With r2SCAN+rVV10, we obtain for CsAgO (I4/mmm) (at 300 K) a phonon thermal conductivity along the a axis of 1.4 W/m·K, a LTC along the b-axis of 1.4 W/m·K and a κ$_{ph}$ ∥ c of 1.7 W/m·K.
With r2SCAN, we obtain for GdO$_{2}$ (C2/m) (at 300 K) a phonon thermal conductivity along the a axis of 13 W/m·K, a LTC along the b-axis of 13 W/m·K and a κ$_{ph}$ ∥ c of 10 W/m·K.
With r2SCAN+U, we obtain for ZnNi2IrO6 (R3) (at 600 K) a κ$_{L}$ of 3.4 W/m·K, a k$_{L}$ (no isotope scattering) of 3.4 W/m·K, a lattice thermal conductivity of a polycrystal with 100 nm grains of 2.6 W/m·K, a lattice thermal diffusivity of 0.89 mm²/s, a constant-volume volumetric heat capacity ρc_v of 3.77 MJ/(m³ K) and a mode-heat-capacity-weighted average anharmonic linewidth as a percentage of frequency of 4.0.
Calculations on Ga$_{2}$Sr$_{5}$N$_{4}$ (Cmce) (at 600 K) with r2SCAN yield a κ$_{L}$ of 1.3 W/m·K, a k$_{L}$ (no isotope scattering) of 1.3 W/m·K, a lattice thermal conductivity of a polycrystal with 100 nm grains of 1.1 W/m·K, a lattice thermal diffusivity of 0.69 mm²/s, a constant-volume volumetric heat capacity ρc_v of 1.91 MJ/(m³ K) and a mode-heat-capacity-weighted average anharmonic linewidth as a percentage of frequency of 5.2.
Calculations on Sr2Fe2O5 (Ima2) (at 300 K) with r2SCAN+U yield a κ$_{L}$ of 2.2 W/m·K, a k$_{L}$ (no isotope scattering) of 2.2 W/m·K, a lattice thermal conductivity of a polycrystal with 100 nm grains of 1.7 W/m·K, a lattice thermal diffusivity of 0.87 mm²/s, a constant-volume volumetric heat capacity ρc_v of 2.50 MJ/(m³ K) and a mode-heat-capacity-weighted average anharmonic linewidth as a percentage of frequency of 8.0.
With r2SCAN, we obtain for AlLa$_{3}$O$_{6}$ (Cmc2$_{1}$) (at 600 K) a phonon thermal conductivity along the a axis of 1.7 W/m·K, a LTC along the b-axis of 1.4 W/m·K and a κ$_{ph}$ ∥ c of 2.3 W/m·K.
Calculations on CrAlGa$_{2}$O$_{6}$ (R3) (at 300 K) with r2SCAN+U yield a κ$_{L}$ of 16 W/m·K, a k$_{L}$ (no isotope scattering) of 16 W/m·K, a lattice thermal conductivity of a polycrystal with 100 nm grains of 8.3 W/m·K, a lattice thermal diffusivity of 5.0 mm²/s, a constant-volume volumetric heat capacity ρc_v of 3.12 MJ/(m³ K) and a mode-heat-capacity-weighted average anharmonic linewidth as a percentage of frequency of 1.3.
Calculations on Al$_{4}$Ga$_{2}$O$_{9}$ (P$\bar{3}$c1) (at 600 K) with r2SCAN yield a κ$_{L}$ of 7.2 W/m·K, a k$_{L}$ (no isotope scattering) of 7.3 W/m·K, a lattice thermal conductivity of a polycrystal with 100 nm grains of 5.4 W/m·K, a lattice thermal diffusivity of 1.7 mm²/s, a constant-volume volumetric heat capacity ρc_v of 4.17 MJ/(m³ K) and a mode-heat-capacity-weighted average anharmonic linewidth as a percentage of frequency of 2.5.
Calculations on AgCrZrS4 (Imma) (at 300 K) with r2SCAN yield a κ$_{L}$ of 2.3 W/m·K, a k$_{L}$ (no isotope scattering) of 2.3 W/m·K, a lattice thermal conductivity of a polycrystal with 100 nm grains of 1.6 W/m·K, a lattice thermal diffusivity of 1.2 mm²/s, a constant-volume volumetric heat capacity ρc_v of 1.83 MJ/(m³ K) and a mode-heat-capacity-weighted average anharmonic linewidth as a percentage of frequency of 3.2.
With r2SCAN, we obtain for ZrSrGeO$_{5}$ (C2/c) (at 300 K) a phonon thermal conductivity along the a axis of 2.4 W/m·K, a LTC along the b-axis of 1.9 W/m·K and a κ$_{ph}$ ∥ c of 2.1 W/m·K.
With r2SCAN, we obtain for SnCaO$_{2}$S (P4mm) (at 600 K) a phonon thermal conductivity along the a axis of 7.5 W/m·K, a LTC along the b-axis of 7.5 W/m·K and a κ$_{ph}$ ∥ c of 4.3 W/m·K.
Calculations on In$_{4}$CdAs$_{4}$Se (R3m) (at 300 K) with r2SCAN+rVV10 yield a κ$_{L}$ of 9.7 W/m·K, a k$_{L}$ (no isotope scattering) of 9.8 W/m·K, a lattice thermal conductivity of a polycrystal with 100 nm grains of 4.1 W/m·K, a lattice thermal diffusivity of 6.9 mm²/s, a constant-volume volumetric heat capacity ρc_v of 1.40 MJ/(m³ K) and a mode-heat-capacity-weighted average anharmonic linewidth as a percentage of frequency of 1.4.
Calculations on Sb$_{2}$Se$_{3}$ (P2$_{1}$/c) (at 300 K) with r2SCAN+rVV10 yield a phonon thermal conductivity along the a axis of 1.2 W/m·K, a LTC along the b-axis of 0.57 W/m·K and a κ$_{ph}$ ∥ c of 1.7 W/m·K. In experiments on Sb2Se3 (Pnma), the thermal conductivity is 1 W/(m K) (300 K).
With r2SCAN+rVV10, we obtain for CaSr$_{2}$Te$_{3}$ (P$\bar{3}$m1) (at 600 K) a phonon thermal conductivity along the a axis of 3.0 W/m·K, a LTC along the b-axis of 3.0 W/m·K and a κ$_{ph}$ ∥ c of 3.1 W/m·K.
Calculations on BiAgSrSe$_{3}$ (P2$_{1}$/m) (at 300 K) with r2SCAN+rVV10 yield a κ$_{L}$ of 0.87 W/m·K, a k$_{L}$ (no isotope scattering) of 0.87 W/m·K, a lattice thermal conductivity of a polycrystal with 100 nm grains of 0.69 W/m·K, a lattice thermal diffusivity of 0.58 mm²/s, a constant-volume volumetric heat capacity ρc_v of 1.50 MJ/(m³ K) and a mode-heat-capacity-weighted average anharmonic linewidth as a percentage of frequency of 6.4.
Calculations on Pt$_{3}$CdO$_{6}$ (Cmmm) (at 600 K) with r2SCAN yield a phonon thermal conductivity along the a axis of 17 W/m·K, a LTC along the b-axis of 15 W/m·K and a κ$_{ph}$ ∥ c of 22 W/m·K.